Simulation summary

## PbCaS2 (space group #12)
HSE results
theoretical E_gap: 2.43 eV

## InScTe3 (space group #36)
r²SCAN+rVV10 results
theoretical E_gap: 0.75 eV

## MgF2 (space group #205)
HSE results
theoretical E_gap: 9.35 eV
measured: MgF2 (P42/mnm): band gap 12.4 eV (reflectance)

## W3Ta2Hf (space group #164)
r²SCAN results
theoretical E_gap: 0.00 eV

## Ga6N5As (space group P31m)
HSE results
theoretical E_gap: 2.15 eV

## CdNaCl3 (space group #221)
HSE06@PBE results
theoretical E_gap: 3.10 eV

## VHf3N4 (space group #187), in the unit cell of Hf3NbN4
HSE12s results
theoretical E_gap: 0.00 eV

## SnHf2 (space group #65), (100) in-plane biaxial strain of -1%
r²SCAN-L results
theoretical E_gap: 0.00 eV

## AgAlO2 (space group P63/mmc)
GGA-PBEsol results
theoretical E_gap: 1.54 eV
measured: AgAlO2 (Pna21): band gap 2.95 eV (powder)

## NiTi2 (space group #139), (001) in-plane biaxial strain of +1.2%
WC results
theoretical E_gap: 0.00 eV

## Ca2SnGeSe4 (space group P2/m)
DD-PBE0 results
theoretical E_gap: 1.46 eV

## PbZnP2 (space group #122)
PBEsol0 results
theoretical E_gap: 1.02 eV